Calculated properties

We ran DFT-r2SCAN on tetragonal Ir5 Sc1 Y4 [P4/mmm] and found that its theoretical bandgap energy is 0.0 eV.
We ran DFT-HSE06 on trigonal Cl6 Cs1 Na1 Rh1 [P312] and found that its theoretical bandgap energy is 1.4 eV.
We ran DFT-HSE06 on tetragonal Al1 Bi1 Cr1 O6 [P42nm] and found that its theoretical bandgap energy is 2.1 eV.
When trigonal Ba3 Ga1 O9 Sn2 [P-3m1] is calculated with DFT-HSE06, the theoretical bandgap energy is 0.0 eV.
When triclinic F6 Rb1 W1 [P-1] is calculated with r2SCAN+U, the theoretical bandgap energy is 2.0 eV.
When Ru2MoGa [P4/mmm] is calculated with DFT-r2SCAN, the theoretical bandgap energy is 0.0 eV.
We ran DFT-HSE06 on hexagonal Al1 Mg1 Pm3 S7 [P63] (remark: 4f levels left out) and found that its theoretical bandgap energy is 3.5 eV.
We ran DFT-HSE06 on orthorhombic Cd1 Ge1 O4 Tl2 [Pmn21] and found that its theoretical bandgap energy is 1.9 eV.
We ran DFT-HSE06 on Na3Tc2O6 [C2/m] and found that its theoretical bandgap energy is 0.7 eV.
We ran GW (G₀W₀@r2SCAN) on rhombohedral As1 Cd1 In1 S1 [R3m] and found that its theoretical bandgap energy is 1.0 eV.
We ran DFT-HSE06 on K2Ag2US4 [C2/m] and found that its theoretical bandgap energy is 2.3 eV.
When Sc2S3 [Pnma] is calculated with DFT-HSE06, the theoretical bandgap energy is 2.4 eV. Experimentally, Sc2S3 (Fddd) has a band gap of 2.78 eV.
We ran r2SCAN+rVV10 on monoclinic Cl6 Th1 Tl2 [P21/c] and found that its theoretical bandgap energy is 4.5 eV.
When triclinic Cr1 H1 Li1 O5 P1 [P-1] is calculated with DFT-HSE06, the theoretical bandgap energy is 4.8 eV.
When tetragonal Au1 In5 Te8 [P-42m] is calculated with DFT-HSE06, the theoretical bandgap energy is 0.9 eV. As measured, Au1 In5 Te8 (alloy, P-42c) has a band gap of 0.77 eV (UV-vis absorption).
We ran DFT-HSE06 on C6H15N3O9 [P21] and found that its theoretical bandgap energy is 5.3 eV.
When cubic Cu1 Se4 Ti2 [Fd-3m] is calculated with DFT-HSE06, the theoretical bandgap energy is 0.0 eV.
When trigonal In1 Mo2 O8 Sc1 [P-3m1] is calculated with r2SCAN+U, the theoretical bandgap energy is 3.0 eV.
We ran DFT-r2SCAN on ScTi2NbN4 [P2/m] and found that its theoretical bandgap energy is 0.0 eV.
When trigonal Al1 O3 Sn1 [P-31m] is calculated with DFT-HSE06, the theoretical bandgap energy is 3.5 eV.
When hexagonal Ce1 H2 Ni1 P1 [P63/mmc] is calculated with DFT-HSE06, the theoretical bandgap energy is 0.0 eV.
When Mg2Mn(PO4)2 [P21/c] is calculated with DFT-HSE06, the theoretical bandgap energy is 5.2 eV.
When orthorhombic Ag5 La1 Te4 [Immm] is calculated with DFT-HSE06, the theoretical bandgap energy is 0.6 eV.
When Tl8USe6 [R-3] is calculated with r2SCAN+rVV10, the theoretical bandgap energy is 0.8 eV.